DFT results

compound & symmetry & theory & result & experiment \\
\hline
Sr2MnReO6 & Fm-3m, cubic & PBE+U & unit-cell edge length a 8.108 angstrom & - \\
NaF & Pm-3m & DFT (PBE) & cell volume per atom 11.7 A^3/atom & NaF (Fm-3m): volume = 12.44 Å³/atom (303 K, diffraction) \\